formula; space group; system; measured; method; remark; result
ZrMoO6 (zirconium molybdenum oxide); #25; -1% biaxial strain in the (100) plane; -; PET-OMAD-S (machine-learned potential); -; cell volume per atom 15.2 Å³ per atom
Th-Ir compound ThIr2; #227; -; -; PBEsol; -; bulk modulus B_0 225 GPa
2H-AgGaO2; P63/mmc; -; -; PBEsol; -; total (electronic + ionic) dielectric constant 11.3
ScInGaN3 (scandium indium gallium nitride); #156; -2.4% biaxial strain in the (10-10) plane, other dimensions held; -; WC; -; conduction-band effective mass 0.41 m_0
AsGa2AlP4; #115; -; -; LDA; -; ΔE_f -0.16 eV per atom
GeBiSb3Te7; #156; +3% biaxial strain in the (0001) plane; -; rev-vdW-DF2; -; cell volume per atom 32.9 Å³ per atom
tetragonal calcium titanate; #140; -; volume 11.76 Å³/atom (298 K, diffraction); PET-OMAD-S (machine-learned potential); -; cell volume per atom 11.0 Å³ per atom
ordered Bi2S1.5Te1.5; -; 2D sheet; -; PBE+D4; -; VBM depth below vacuum 5.77 eV
GaB5N4P2; #8; -; -; LDA; -; conduction-band effective mass 0.88 m_0
PtNi3Ge2Si2; #6; -0.5% biaxial strain in the (001) plane; -; PET-OMat-S (machine-learned potential); -; cell volume per atom 13.7 Å³ per atom
Co-Cu compound CoCu; #12; -; -; PBEsol; -; "lattice parameter a 8.204 Å; b lattice parameter 2.466 Å; unit-cell edge length c 4.386 Å; ρ 9.290 g/cc; mean nearest-neighbour distance 2.417 Å; conventional unit-cell parameter β 99.27 degrees"
Fe-Co-Ni compound FeCoNi; #44; -; -; BLYP; -; calculated E_g 0.00 eV
Ti5Al2C3 MAX phase; -; -3% biaxial strain in the (0001) plane, other dimensions held; -; PBE; -; "mean nearest-neighbour distance 2.225 Å; shortest Al–neighbor distance in the first coordination shell 2.845 Å; maximum first-shell bond length around aluminum 2.982 Å"
ordered MgSe0.5Te0.5; #160; -; -; AM05; -; calculated E_g (direct) 1.825 eV
ScCu2InO4 (scandium copper indium oxide); #10; -; -; LAK; -; conduction-band effective mass 0.64 m_0
Y2Al2GeSi; #38; at 8 GPa; -; optB88-vdW; -; density of states N(E) averaged over approximately E_F ± 0.2 eV 0.268 states/eV per atom
Sb2SeTe2; #160; +1% uniaxial strain along [1-100]; -; PBE+D3(BJ); -; "strain energy E_s 0.497 meV atom⁻¹; σ_uniaxial (tensile > 0) 0.542 GPa"
AlSb (aluminum antimonide); #63; -3% uniaxial strain along [010]; -; PBEsol; -; "maximum first-shell bond length around antimony 2.858 Å; avg. transverse strain ε_T 0.912 %"
LaSbTe; P4/nmm; +1.6% biaxial strain in the (110) plane; -; PET-OMat-S (machine-learned potential); -; cell volume per atom 32.3 Å³ per atom
Lu2Ge2O5; P-3m1; at 1.5 GPa; -; PET-MAD-S 1.6 (machine-learned potential); -; cell volume per atom 13.7 Å³ per atom
SnReS2Se2; #156; +1% biaxial strain in the (0001) plane; -; PBE+D3(BJ); -; out-of-plane strain ε_⊥ for the (0001) orientation -0.603 %
Be-Ni compound Be12Ni; #139; -; -; r2SCAN; -; bulk modulus B_0 126 GPa
Li5NCl2; #166; +0.75% uniaxial strain along [1-100]; -; PBEsol; -; cell volume per atom 13.4 Å³ per atom
SnGeCO; R3m; on the lattice of PbGeCO; -; PBEsol; -; "mean nearest-neighbour distance 2.105 Å; mean Sn-site bond distance (CN = 4) 2.245 Å"
NbWSi; P-62m; -; -; WC; -; bulk modulus B_0 244 GPa
TiVGe2Si2; F222; -; -; vdW-DF; -; cell volume per atom 15.3 Å³ per atom
MoP (molybdenum phosphide); #187; +1.2% biaxial strain in the (0001) plane; unstrained MoP (P-6m2): volume 14.35 Å³/atom (diffraction); PBE; -; cell volume per atom 14.8 Å³ per atom
Li2TaNbO6 (lithium tantalum niobium oxide); #12; -; -; MACE-MPA-0+D3(BJ) (machine-learned potential); -; ΔE_f -2.72 eV per atom
rock salt vanadium carbide; #225; -; volume 9.14 Å³/atom (diffraction); LDA; -; cell volume per atom 8.5 Å³ per atom
Fe-Co-Pd-Pt compound Fe5Co2Pd2Pt; #38; -; -; EAM (force field); doubtful: it relaxed to a cell whose proportions differ from the given one's by over 8%; lowest Γ-point phonon frequency excluding acoustic modes (imaginary reported as negative) 39.66 cm^-1
HfGe3O8; #65; -; -; PBEsol; -; "lowest Γ-point phonon frequency excluding acoustic modes (imaginary reported as negative) 81.62 cm^-1; mean electronic dielectric constant ε_∞ 4.614; direction-averaged n(0) 2.148"
CoFe; R-3m; -; -; PBEsol; -; ΔE_f 0.05 eV per atom